AsLi2O6Ta (space group #148) by revTPSS -> me* 0.67 m₀
C2CdSnTi4 (space group #187) by SevenNet-l3i5 (machine-learned potential) -> ΔHf -0.70 eV per atom
Ca3MnO6V (space group #167) by r2SCAN meta-GGA -> net spin moment 0.36 μB/atom
RuTi (space group #221), 3 GPa by LAK -> average volume per atom 14.8 A^3/atom [experiment: RuTi (Pm-3m) at ambient pressure: volume = 14.47 Å³/atom (diffraction)]